Simulation summary

1. hexagonal close-packed Ni(11-20) surface, 6.2 Å film: DFT (PBE) (remark: doubtful) near-Fermi-level density of states (DOS, window half-width ≈ 0.2 eV) 1.788 states/eV per atom
2. hexagonal Mn3Ga(0001) surface in #194, 6.3 Å film: DFT (PBE) (remark: not the ground state; doubtful: the cells may be in different spin or electronic states, so their differences needn't come from the stated change) near-Fermi-level density of states (DOS, window half-width ≈ 0.2 eV) 1.017 states/eV per atom, electron spin polarization in an energy window around EF -47.36 %, max. atomic spin moment ms 2.587 Bohr magnetons
3. B27 TiSi: LDA (VWN) near-Fermi-level density of states (DOS, window half-width ≈ 0.2 eV) 0.302 states/eV per atom
4. ZrGe in Pnma, (100) surface, 10.6 Å film: DFT (PBE) near-Fermi-level density of states (DOS, window half-width ≈ 0.2 eV) 0.582 states/eV per atom
5. FeB in Pnma: MS2 near-Fermi-level density of states (DOS, window half-width ≈ 0.2 eV) 0.584 states/eV per atom, electron spin polarization in an energy window around EF -53.12 %, max. atomic spin moment ms 1.291 Bohr magnetons [observed: ordered moment = 1.1 μB (for Fe, 4 K, magnetisation)]
6. CuBr2 in #12, sheet, 3 layers: PBE+D3(BJ) near-Fermi-level density of states (DOS, window half-width ≈ 0.2 eV) 0.712 states/eV per atom
7. TiGa3 in #221: r²SCAN+SOC near-Fermi-level density of states (DOS, window half-width ≈ 0.2 eV) 0.517 states/eV per atom, mean Fermi velocity ⟨vF⟩ 6.113 10⁵ m/s
8. Ni2B in I4/mcm, (101) surface, 4.8 Å film: DFT (PBE) near-Fermi-level density of states (DOS, window half-width ≈ 0.2 eV) 0.518 states/eV per atom
9. La2BiO2(101) surface in #139, 7.7 Å film: DFT (PBE) near-Fermi-level density of states (DOS, window half-width ≈ 0.2 eV) 0.339 states/eV per atom
10. BaRh2AsP(100) surface in #107, 7.9 Å film: DFT (PBEsol) near-Fermi-level density of states (DOS, window half-width ≈ 0.2 eV) 0.348 states/eV per atom
11. WC-type MoP(11-20) surface, 4.9 Å film: PW91 (remark: doubtful) near-Fermi-level density of states (DOS, window half-width ≈ 0.2 eV) 0.399 states/eV per atom
12. TaNbAsP(100) surface in #44, 8.4 Å film: RPBE near-Fermi-level density of states (DOS, window half-width ≈ 0.2 eV) 0.667 states/eV per atom
13. hcp Cd(0001) surface in #194, 15.9 Å film: DFT (PBEsol) (remark: doubtful: the k-mesh, or the interpolation on it, may be too coarse) near-Fermi-level density of states (DOS, window half-width ≈ 0.2 eV) 0.222 states/eV per atom
14. Li3InGa(11-20) surface in #160, 4.6 Å film: DFT (PBE) (remark: doubtful) near-Fermi-level density of states (DOS, window half-width ≈ 0.2 eV) 0.363 states/eV per atom
15. TiMoC(11-20) surface in #156, 7.5 Å film: DFT (PBE) near-Fermi-level density of states (DOS, window half-width ≈ 0.2 eV) 0.797 states/eV per atom
16. MnFeNi2 in P4/mmm, (110) surface, 5.6 Å film: DFT (PBE) near-Fermi-level density of states (DOS, window half-width ≈ 0.2 eV) 0.867 states/eV per atom, electron spin polarization in an energy window around EF -53.48 %, max. atomic spin moment ms 3.890 Bohr magnetons